Benchmark for C10H10O4 (P-1)

### Volume
| source | value | notes |
|---|---|---|
| r2SCAN+rVV10 | 8.97 Å³/atom | calculated |
| measured | 9.06 Å³/atom | 122 K, diffraction |
| measured | 9.91 Å³/atom | 100 K, diffraction |